First-principles data

Q: What does HSE06@PBE give for a 2D slab of InGaSTe (remark: doubtful)?
A: The E_vac − E_VBM is 5.71 eV.

Task: estimate the GGA-PBEsol result for a 2D slab of Ga6Te2Se3S.
Answer: theoretical energy gap 1.55 eV

Task: estimate the r2SCAN+D3(BJ) result for a neutral carbon interstitial defect in laitakarite (Bi4Se3) (R-3m) (supercell size: 28 atoms, chemical potential limit: Se-rich) (remark: doubtful: it includes the strain energy of another functional's geometry).
Answer: E_form 4.16 eV

Q: What does HSE03 give for a 2D slab of CdI2-type PtO2 (number of layers: 2)?
A: The theoretical energy gap is 2.88 eV.
Experimentally, PtO2 (P-3m1) has a band gap of 1.8 eV (nanostructure, quoted from Jin et al.).

Task: estimate the PET-OMat-S (machine-learned potential) result for Pb3C2Sn (C2221).
Answer: modulus of rigidity (Hill average) 23.55 GPa, modulus of elasticity (Hill average) 61.62 GPa, frequency of the highest optical mode at Γ in the computed cell 416.6 1/cm, VRH Poisson's ratio 0.308, vL (polycrystal) 3.187 km/s and vt (polycrystal) 1.678 km/s

Q: What does GGA-PBE give for neutral antisite hafnium on the barium sublattice (site 1 of 2) in trigonal Ba3Hf2SnO9 (P-3m1) (30-site supercell)?
A: The mean outward displacement of first-shell atoms from the defect site is 0.001 angstrom and the largest atomic shift in the host crystal is 1.442 angstrom.

Task: estimate the RPBE result for a neutral titanium interstitial in trigonal TiSiC2 (P3m1) (36-site supercell) (remark: doubtful).
Answer: net spin magnetic moment per cell 0.147 Bohr magnetons and highest spin magnetic moment among all atomic sites 0.096 Bohr magnetons

Task: estimate the GGA-PBEsol result for a neutral Ge vacancy (site 2 of 4) in SnGe4Si (Imm2) (30-atom cell).
Answer: mean outward displacement of first-shell atoms from the defect site -0.379 angstrom and largest atomic shift in the host crystal 0.445 angstrom